Simulation summary

According to HSE12s, monoclinic Ti6Al3CN2 [C2/m] (on the lattice of Hf6Al3CN2) has a density of states within about 0.4 eV of the Fermi level of 0.508 states/eV per atom.

At the DFT (LDA) level, triclinic ZrMo3S4Se2Te2 [P1] shows a density of states within about 0.4 eV of the Fermi level of 0.592 states/eV per atom.

At the OFR2 level, FeO [Cmcm] shows a density of states within about 0.4 eV of the Fermi level of 0.642 states/eV per atom and a largest spin moment on one atom of 3.375 μB. Experimentally, FeO (Fm-3m) has an ordered moment of 4.03 μB (for Fe, for the composition Fe₀.₉₉O, at 8 K, by neutron diffraction, on a powder).

At the sX-LDA level, trigonal ordered PtS0.5Se1.25Te0.25 [P3m1] (+1.5% biaxial strain in the (0001) plane) shows a density of states within about 0.4 eV of the Fermi level of 0.245 states/eV per atom.

At the MS-B86bl level, Pt3Pd3Ag3In2Ga [Cmm2] shows a density of states within about 0.4 eV of the Fermi level of 0.288 states/eV per atom.

According to DFT (LDA), monoclinic SiGe5P6 [Cm] has a density of states within about 0.4 eV of the Fermi level of 0.074 states/eV per atom.

At the DFT-r2SCAN level, Ta3VSn4 [Amm2] shows a density of states within about 0.4 eV of the Fermi level of 0.702 states/eV per atom, a highest zone-centre vibration of the computed cell of 215.7 cm⁻¹ and an energy of mixing from VSn and TaSn in the I4/mmm structure of 18.60 meV/atom.

According to DFT-r2SCAN, Nb6Pt3CuNi2 [C2/m] has a density of states within about 0.4 eV of the Fermi level of 0.658 states/eV per atom.

At the DFT-PBEsol level, tetragonal MnNi5Sn2N2 [I4/mmm] shows a density of states within about 0.4 eV of the Fermi level of 0.548 states/eV per atom, a spin polarisation near the Fermi level of 11.11 %, a shear modulus (Hill average) of 62.59 GPa, a Young's modulus (Hill average) of 169.5 GPa, a highest zone-centre vibration of the computed cell of 612.6 cm⁻¹ and a largest spin moment on one atom of 2.265 μB.

According to DFT-r2SCAN, LaZn2HgSi [Fmm2] has a density of states within about 0.4 eV of the Fermi level of 0.270 states/eV per atom, a highest zone-centre vibration of the computed cell of 300.2 cm⁻¹ and an energy of mixing from LaZn3Si and LaHg3Si in the I4mm structure of -17.59 meV/atom.

According to DFT-r2SCAN, triclinic ordered Hf0.5Ti0.5SnS2Se2 [P1] has a density of states within about 0.4 eV of the Fermi level of 0.185 states/eV per atom.

At the DFT-PBEsol level, monoclinic LaY3Rh4 [Cm] shows a density of states within about 0.4 eV of the Fermi level of 0.454 states/eV per atom, a shear modulus (Hill average) of 27.78 GPa, a Young's modulus (Hill average) of 76.20 GPa, a highest zone-centre vibration of the computed cell of 173.4 cm⁻¹, an energy of mixing from LaRh and YRh in the Cmcm structure of 5.197 meV/atom and a Poisson's ratio (Hill average) of 0.372.

According to DFT-PBEsol, monoclinic LuSc2Co3C6 [C2] has a density of states within about 0.4 eV of the Fermi level of 0.432 states/eV per atom, a shear modulus (Hill average) of 106.2 GPa, a Young's modulus (Hill average) of 269.6 GPa, a highest zone-centre vibration of the computed cell of 1360 cm⁻¹, an energy of mixing from ScCoC2 and LuCoC2 in the Amm2 structure of 6.708 meV/atom and a Poisson's ratio (Hill average) of 0.269.

At the MS2 level, Ba4LiZn3Ge4 [I-42m] shows a density of states within about 0.4 eV of the Fermi level of 0.354 states/eV per atom.

According to WC, orthorhombic CoNi2 [Fmmm] has a density of states within about 0.4 eV of the Fermi level of 1.186 states/eV per atom, a spin polarisation near the Fermi level of -63.70 % and a largest spin moment on one atom of 1.725 μB.

According to DFT-PBEsol, tetragonal Ag4CuAu3As4 [I-42m] has a density of states within about 0.4 eV of the Fermi level of 0.361 states/eV per atom, an elastic constant C11 of 115.9 GPa, an elastic constant C12 of 89.79 GPa, an elastic constant C13 of 99.42 GPa, an elastic constant C33 of 176.7 GPa and an elastic constant C44 of -14.86 GPa.